r2SCAN predicts that TiRe2Co3P3 (Amm2) has an incompressibility of 271 GPa.
r2SCAN predicts that Cs2SnI2Br4 (I4/mmm) has an incompressibility of 11 GPa.
r2SCAN+rVV10 predicts that Ra4Ba2Au3As3 (P-3m1) has an incompressibility of 39 GPa.
r2SCAN predicts that Ta3Co2Ni4Ga3 (I4/mmm) (ISPIN = 1) has an incompressibility of 218 GPa.
r2SCAN predicts that MnPd2 (Immm) has an incompressibility of 151 GPa.
r2SCAN gives ScWF6 (Fm-3m) an incompressibility of 104 GPa.
r2SCAN predicts that ScNiB (Pnma) has an incompressibility of 137 GPa.
r2SCAN gives YbNiH3 (Pm-3m) an incompressibility of 115 GPa.
r2SCAN+rVV10 gives Cs2PbCdTe4 (I-42m) an incompressibility of 19 GPa.
r2SCAN gives TiCoAl2 (Cmcm) an incompressibility of 142 GPa.
r2SCAN gives Re2Ni2Ir (Cmcm) an incompressibility of 332 GPa.
PBE predicts that Ce2ScB4 (R-3m) has an incompressibility of 89 GPa.
r2SCAN gives LaIrIn (P-62m) an incompressibility of 102 GPa.
r2SCAN gives LuCdGa (P63mc) an incompressibility of 77 GPa.
r2SCAN predicts that NaLaTe4 (P4/nbm) has an incompressibility of 29 GPa.
r2SCAN+U predicts that Pb2ZrVO6 (I4mm) has an incompressibility of 76 GPa.
PBE predicts that TiO (Pm-3m) has an incompressibility of 208 GPa.
r2SCAN predicts that Cr3MnB2 (Fdd2) has an incompressibility of 231 GPa.
r2SCAN predicts that Na2SiO3 (C2/m) has an incompressibility of 139 GPa.
r2SCAN gives VCr4Al2C3 (R-3m) (ISPIN = 1) an incompressibility of 214 GPa.
r2SCAN+rVV10 predicts that RhPtAg2Cd4 (P4mm) has an incompressibility of 119 GPa.
r2SCAN predicts that Eu2ScNbO6 (C2/m) has an incompressibility of 168 GPa.
PBE gives La3Ti4O12 (Im-3) an incompressibility of 180 GPa.
r2SCAN predicts that cubic K2LiAlF6 has an incompressibility of 57 GPa.
r2SCAN predicts that Cs2CdGeTe4 (I-42m) has an incompressibility of 17 GPa.
r2SCAN gives BaPtGe3 (I4mm) an incompressibility of 84 GPa.
r2SCAN gives K2PtTe2 (Immm) an incompressibility of 26 GPa.
r2SCAN predicts that HfNiGe (Pnma) has an incompressibility of 172 GPa.
r2SCAN predicts that NaGdHg2O4 (C2/c) has an incompressibility of 40 GPa.
Measurements on Bi2O3 (alpha, monoclinic, P21/c) find a bulk modulus of 85.4 GPa (powder, 300 K, high-pressure synchrotron XRD). r2SCAN+rVV10 gives Bi2O3 (Pnma) an incompressibility of 30 GPa.
r2SCAN+rVV10 predicts that Cu2GaSe2I (Cmc21) has an incompressibility of 62 GPa.
r2SCAN predicts that RbFeF4 (P4/mmm) has an incompressibility of 55 GPa.